{"compound": "Hf3TiN4", "space_group": "C2/m", "method": "GGA-PBE", "shortest Hf–X distance (X in the first shell) [angstrom]": 2.212, "longest Hf–X distance (X = first-shell neighbor) [angstrom]": 2.298}
{"compound": "HfMg4O8Sn", "space_group": "P2/m", "method": "GGA-PBEsol", "total (electronic + ionic) dielectric constant": 13.1}
{"compound": "Al2NP", "space_group": "P-6m2", "system": "at 6 GPa", "method": "PET-MAD-S 1.6+D3(BJ) (machine-learned potential)", "average volume per atom [Å³ per atom]": 15.0}
{"compound": "AlGaIn2P4", "space_group": "P-4m2", "system": "-1% biaxial strain in the (001) plane", "method": "LDA", "directionally averaged hole effective mass (harmonic mean) [m0]": 0.198}
{"compound": "Ga4S2SeTe", "system": "2D slab", "method": "r²SCAN", "directionally averaged hole effective mass (harmonic mean) [m0]": 0.215}
{"compound": "IrPtSi2", "space_group": "P21/m", "method": "GGA-PBE", "average volume per atom [Å³ per atom]": 14.9}
{"compound": "AsTa", "space_group": "Fm-3m", "method": "r²SCAN", "density of states within about 0.2 eV of the Fermi energy [states/eV per atom]": 0.781, "energy relative to the I41md phase [meV per atom]": 598.1}
{"compound": "Al2PAs", "space_group": "R3m", "method": "PET-OMat-S+D3(BJ) (machine-learned potential)", "lowest zone-center optical phonon frequency (negative if imaginary) [1/cm]": 57.99}
{"compound": "TiSnF8", "system": "sheet", "method": "GGA-PBE", "computed minimum direct band gap [eV]": 3.895}
{"compound": "Mg6S5Se", "space_group": "P3m1", "system": "-1% biaxial strain in the (10-10) plane", "method": "GGA-PBEsol", "average volume per atom [Å³ per atom]": 22.9}
{"compound": "AlGaIn2O6", "space_group": "R3", "method": "GGA-PBE", "computed E_gap [eV]": 1.98}
{"compound": "GaInS3", "space_group": "C2/m", "system": "+1% biaxial strain in the (001) plane", "method": "r²SCAN", "electron effective mass [m0]": 0.15}
{"compound": "NbS4W", "space_group": "P-6m2", "method": "LDA", "density of states within about 0.2 eV of the Fermi energy [states/eV per atom]": 0.410}
{"compound": "MoSeTe", "space_group": "P-6m2", "method": "LDA+SOC", "remark": "doubtful", "electron effective mass [m0]": 0.48}
{"compound": "CTa", "space_group": "P63/mmc", "method": "revPBE", "remark": "doubtful: it includes the strain energy of another functional's geometry", "E_form [eV atom⁻¹]": -0.48, "experiment": "CTa (Fm-3m): formation enthalpy -144.1 kJ/mol (298 K)"}
{"compound": "GeNi4Si3", "space_group": "Pm", "method": "GGA-PBE", "average volume per atom [Å³ per atom]": 12.6}
{"compound": "alpha-H2LiN", "space_group": "I-4", "system": "-4.5% biaxial strain in the (110) plane", "method": "r²SCAN", "remark": "doubtful: two programs disagree under PBEsol", "directionally averaged hole effective mass (harmonic mean) [m0]": 4.334}
{"compound": "fluorite-type CoSi2", "system": "+1% biaxial strain in the (001) plane", "method": "LDA", "average volume per atom [Å³ per atom]": 12.4, "experiment": "unstrained CoSi2 (Fm-3m): volume 12.87 Å³/atom (diffraction)"}
{"compound": "V3Re2C", "space_group": "P4132", "method": "GGA-PBE", "largest on-site spin moment [μB]": 0.000}
{"compound": "Mn5O8", "space_group": "C2/m", "system": "-3.6% uniaxial strain along [010]", "method": "GGA-PBEsol", "remark": "doubtful: this method may have relaxed the cell to another structure than the given one", "a-axis length [angstrom]": 9.714, "length of lattice vector b [angstrom]": 5.455, "lattice parameter c [angstrom]": 4.901, "ρ [g/cm^3]": 5.229, "mean distance to the closest neighbouring atom [angstrom]": 1.880, "shortest O–X distance (X in the first shell) [angstrom]": 1.843, "experiment": "Mn5O8 (C2/m): a = 10.34, b = 5.72, c = 4.85 Å (powder X-ray diffraction, on the paper's own axes); unstrained Mn5O8 (monoclinic, C2/m): density 4.85 g/cm³ (293 K)"}
{"compound": "AgNi", "space_group": "P4/mmm", "system": "+1.2% uniaxial strain along [001]", "method": "GGA-PBEsol", "density of states within about 0.2 eV of the Fermi energy [states/eV per atom]": 1.433, "Fermi velocity averaged over the Fermi surface [10⁵ m/s]": 2.582, "spin polarization P close to the Fermi level [%]": -55.20, "largest on-site spin moment [μB]": 0.286, "strain energy E_s [meV per atom]": 0.405, "tension-positive uniaxial stress [GPa]": 0.900}
{"compound": "GaAlAsSb", "space_group": "P3m1", "system": "at 2 GPa", "method": "GGA-PBEsol", "volume strain ε_V [%]": -3.051}
{"compound": "MoS2", "system": "2D slab, +1% biaxial strain in its plane", "method": "GGA-PBEsol", "strain energy E_s [meV per atom]": 2.691, "avg. in-plane σ_2D (tension > 0) [N/m]": 1.669}
{"compound": "O2Ti", "space_group": "P3121", "method": "revPBE", "computed E_gap [eV]": 3.40, "experiment": "O2Ti (anatase, I41/amd): band gap 3.15 eV"}